PBE+D3(BJ) predicts that Hf4ZrSe10 (C2/m) has a V/N of 24.2 Å³/atom.
PBEsol predicts that a (100)-oriented Cu₂Co surface (C2/m) (12.2 Å slab) has a mean distance to the closest neighbouring atom of 2.454 Å, a film thickness t from the outermost nuclear positions of 10.28 Å and a shortest interatomic distance of 2.374 Å.
PET-OMat-S (machine-learned potential) gives Sn₄Cu₃Au (Cmce) a ΔHf of -0.07 eV/atom.
rSCAN gives AlBN2 (P-4m2) a V/N of 8.0 Å³/atom.
r²SCAN predicts that a (010)-oriented Si₃GeSn₂ surface (Cm) (film thickness: 8.2 Å, termination: H) (remark: doubtful: it includes the strain energy of another functional's geometry) has a surface energy γ relative to the bulk crystal and gas-phase H₂ of 0.163 J/m^2.
vdW-DF-C09 predicts that a (001)-oriented GeSiO₄ surface (P2₁) (21.1 Å slab) has a theoretical min. direct gap of 2.895 eV.
PBEsol predicts that Sn₃Ge (Cc) has a V/N of 28.4 Å³/atom.
HSE06@PBE gives a (0001)-cut slab of trisilicon tetranitride (thickness ≈ 7 Å, As substituted for the outermost N) an electron affinity (EA) of 3.85 eV.
PBE predicts that HfSiO4 (I41/amd) has a theoretical VBM–CBM gap of 5.17 eV. Experiment gives HfSiO4 (amorphous) a band gap of 6.0 eV.
PBEsol predicts that delafossite copper indium oxide (R3̄m) has a V/N of 13.7 Å³/atom. Experimentally, CuInO2 (R-3m) has a volume of 13.60 Å³/atom (diffraction).
HSE06@PBE predicts that a (110)-oriented ZnBeSe₂ surface (I4̄2d) (7.8 Å slab) has a theoretical min. direct gap of 3.589 eV.
HSE06@PBE gives a (010)-oriented Ga₃Al₃As₄Sb₂ surface (Cm) (18.8 Å slab) an ionization potential (IP) of 5.00 eV.
vdW-DF-cx gives a two-dimensional crystal of MoWS₃Se (Cm) (layer count 2) (remark: doubtful) an ionization potential (IP) of 5.60 eV.
PBEsol predicts that Pb₈AuPd (C222) has an avg. distance from Pd to its 8 NNs of 2.882 Å.
PBE+D3 gives a sheet of 1T-SnSe2 (P-3m1) (1 layer) a theoretical VBM–CBM gap of 0.78 eV. Experiment gives bulk SnSe2 (P-3m1) a band gap of 1.0 eV.
PBEsol gives SnGeSeTe (R3m) a unit cell dimension a of 4.175 Å and a cell length c of 20.84 Å.